Computed values

TeAsCl [P3m1]; LDA (remark: doubtful); one-third of the trace of the high-frequency dielectric tensor: 13.48; long-wavelength refractive index n_∞ averaged over polarisation directions: 3.672
Cs2LiInCl6 [P-3m1]; HSE06; calculated band gap: 5.05 eV
Na2AgAsO4 [I-4]; HSE06; electron effective mass: 0.41 mₑ
AgYS2 [I41/amd]; OFR2; calculated minimum direct energy gap: 2.542 eV
Mo2InGaO8 [Imm2]; PBEsol; density of states within about 0.4 eV of the Fermi energy: 0.385 states/eV per atom; spin polarization near E_F: 38.03 %; G_Hill: 76.72 GPa; Hill-averaged Young's modulus: 204.9 GPa; ω_max(Γ) of the simulation cell: 722.5 cm⁻¹; maximum local spin moment: 0.673 Bohr magnetons
V2RhSi2 [P4/mbm], at the lattice parameters of Ti2RhSi2; HSE06; density of states within about 0.2 eV of the Fermi energy: 0.188 states/eV per atom; spin polarization near E_F: -52.67 %; maximum local spin moment: 1.530 Bohr magnetons
ordered SrTe0.25Se0.75 [R-3m]; PBEsol; elastic modulus C13: 29.66 GPa; elastic modulus C33: 68.70 GPa; elastic modulus C44: 35.62 GPa; Poisson's ratio (Hill): 0.238; longitudinal acoustic velocity (polycrystalline average): 4.071 km/s; S-wave velocity of the polycrystalline material: 2.389 km/s
HfSnO4 [C2/m]; PET-OMat-S (machine-learned potential); cell volume per atom: 14.2 Å^3/atom
CaZnSn [P4/nmm]; PBEsol; E_f: -0.51 eV per atom
Li2NaInCl6 [R3], (10-10) in-plane biaxial strain of -0.8%; CAM-B3LYP; cell volume per atom: 22.1 Å^3/atom
TiNb2Si6 [C222]; PBEsol; calculated band gap: 0.00 eV
rhombohedral BaBiO3, +1.6% strain applied along the [0001] axis; PBEsol (remark: without LO-TO splitting); ω_max(Γ): 475 cm⁻¹ [expt.: unstrained BaBiO3 (monoclinic distorted perovskite, C2/m): highest zone-centre phonon = 570 cm⁻¹ (Raman scattering)]
ordered CdSe0.5S0.5 [P-4m2]; HSE06; calculated band gap: 1.73 eV
ordered Sn0.75Si0.25S2 [P-4]; WC (remark: doubtful: it includes the strain energy of another functional's geometry); energy of mixing ΔE_mix (reference states: SiS2 and SnS2, both in space group I-42d): -6.556 meV per atom
Li2BaSnO4 [I-42m]; MACE-MPA-0 (machine-learned potential); min. optical phonon freq. at Γ (imag. as negative): 118.8 cm⁻¹
Zn2WO4 [C2/c]; r²SCAN+rVV10; E_f: -1.78 eV per atom
Pt2Ag3 [R-3m]; PET-OMat-S (machine-learned potential); G_Hill: 47.90 GPa; Hill-averaged Young's modulus: 129.2 GPa; elastic modulus C11: 245.7 GPa; elastic modulus C12: 105.6 GPa; elastic modulus C13: 91.02 GPa; elastic modulus C33: 219.1 GPa
LaLuCu2O2Se2 [P4mm], -2% biaxial strain in the (100) plane; r²SCAN+D4; min. optical phonon freq. at Γ (imag. as negative): 55.44 cm⁻¹; one-third of the trace of the high-frequency dielectric tensor: 7.403; long-wavelength refractive index n_∞ averaged over polarisation directions: 2.721
ordered Cd0.25Zn0.75O [P-4m2]; r2SCAN; cell volume per atom: 12.8 Å^3/atom
InAl3N3As [Pm], 4 GPa; PET-OMAD-S (machine-learned potential); min. optical phonon freq. at Γ (imag. as negative): 79.89 cm⁻¹
CaIrCoSi2 [I-4m2]; HSE06; density of states within about 0.2 eV of the Fermi energy: 0.224 states/eV per atom; G_Hill: 96.37 GPa; Hill-averaged Young's modulus: 233.8 GPa; elastic modulus C11: 284.4 GPa; elastic modulus C12: 84.35 GPa; elastic modulus C13: 72.47 GPa
MgSc2N [P63/mmc]; PBEsol; cell volume per atom: 17.4 Å^3/atom
TaIrCu4 [F-43m]; BLYP; cell volume per atom: 13.5 Å^3/atom
ScCu2NiB [P4/mmm]; PBEsol; cell volume per atom: 12.3 Å^3/atom